Ca₂SbI in R-3m / r2SCAN / electronic permittivity 6.12
Rb3Al4SbBr12 in I23 / r²SCAN+rVV10 / formation energy -1.4 eV/atom
IrSbAs in P21/c / r²SCAN, from the elastic constants / longitudinal sound speed of a polycrystal 5.09 km/s / shear sound speed of a polycrystal 3.00 km/s / Debye temperature from the elastic constants 363 K
Ca(IO3)(OH) in P1 / r²SCAN+rVV10 / formation energy -1.4 eV/atom
VO2F in Cc / r²SCAN+rVV10 / lowest optical vibration at Γ 102 cm⁻¹ / highest vibration at Γ, with the longitudinal shift 1048 cm⁻¹
LiCu₃Te₂ in I-42d / r2SCAN / magnetic moment 0.0 μB/atom
KBa₄Sb₃O in I4/mcm / DD-r²SCANH with spin-orbit coupling / computed band gap 1.9 eV
AgI2Cl in Cm / r²SCAN+rVV10 / volume 32 Å³/atom
ScOI in P4/nmm / optB86b-vdW / formation energy -2.7 eV/atom
NaSr2Cu2I2 in P-6m2 / PBEsol / phonon-limited resistivity at 300 K along the best direction 19.46 μΩ cm / ratio of the highest to the lowest resistivity by direction 20.60 / resistivity at 300 K of a square wire 8 nm wide 36.1 μΩ cm
LiCo2FeO6 in P1 / r²SCAN+U / volume 9 Å³/atom
RbNbO₃ (rubidium niobate) in R3m / HSE06 / static dielectric constant 17 [expt.: RbNbO3 (Amm2): static permittivity 76 (powder, 200 K, dielectric measurement)]
TiTa₂ in P-3m1 / r2SCAN / magnetic moment 0.0 μB/atom
YSeI in Pmmn / PBE / electron effective mass 1.30 m_e
ScHfOsAl in F-43m / r2SCAN / magnetic moment 0.0 μB/atom
NaAg₂BiCl₆ in R-3 / r²SCAN+rVV10 / density 4.28 g/cm³ / energy above competing phases 13 meV/atom / cohesive energy 2.94 eV/atom
LiTmO₂ (lithium thulium oxide) in I4₁/amd / r²SCAN, harmonic / lowest optical phonon at Γ (negative if imaginary) by r2SCAN 120 cm⁻¹ / highest phonon at Γ without the LO shift by r2SCAN 526 cm⁻¹ / lowest phonon among the waves that double the cell (negative if imaginary) by r2SCAN 67 cm⁻¹ / most imaginary phonon (negative, or 0 if there is none) by r2SCAN 0 cm⁻¹ / top of the phonon spectrum by r2SCAN 700 cm⁻¹ / mean phonon frequency by r2SCAN 301 cm⁻¹
B2 TiRu in Pm-3m / r2SCAN / formation energy -0.8 eV/atom [expt.: formation enthalpy -154 kJ/mol (by calorimetry)]
Rh₃PbBiS₂ in R-3m / PBEsol / density 10.10 g/cm³ / states at Fermi level 0.76 per eV per atom
RbMoO₃F in P2₁/m / HSE06 / computed band gap 4.7 eV
NaClO₃ (sodium chlorate) in R3m / r2SCAN / formation energy -0.7 eV/atom [expt.: NaClO3 (cubic, P213): formation enthalpy -365.8 kJ/mol, or -0.7583 eV/atom]
AgBrCl in P-1 / LDA / formation energy -0.4 eV/atom
Ag₅GaO₂ in P-3m1, (0001) face / learned potential, on a structure that it relaxed and DFT didn't / adsorption energy of H by a learned potential, which relaxed the structure 0.15 eV
ThSiI in P-3m1 / r²SCAN+rVV10 / density 7.26 g/cm³ / energy above competing phases -59 meV/atom / cohesive energy 5.29 eV/atom / states at Fermi level 0.273 per eV per atom
NaSnAs in P6₃mc / r²SCAN+rVV10 with independent particles and r²SCAN+rVV10's gap / electronic permittivity by independent particles 10.99 / spread of the onset of absorption between polarisations 0.23 eV
Li₃Mg₄Ge₄ in P-43m / r2SCAN / magnetic moment 0.0 μB/atom
NiAs-type MgS in P63/mmc / time-dependent LDA / main peak of electron energy loss by TDDFT 18.0 eV
LuNbN₂ in P6₃/mmc / an independent-particle absorption spectrum (r²SCAN+rVV10, shifted to HSE06's gap) / birefringence at 589 nm 0.702 / refractive index at 589 nm 5.07 / computed height of the onset of absorption above the band gap 0.08 eV
2H-carborundum / r2SCAN / static dielectric constant 10 [expt.: SiC (hexagonal (α), P63mc): static permittivity 10]
NbOBr3 in C2 / r²SCAN+rVV10 / volume 26 Å³/atom
YbBr₂ (ytterbium dibromide) in Pbcn / r²SCAN+rVV10 / magnetic moment 0.0 μB/atom
Al(CN₂)F in Pmmm / HSE06 / static dielectric constant 9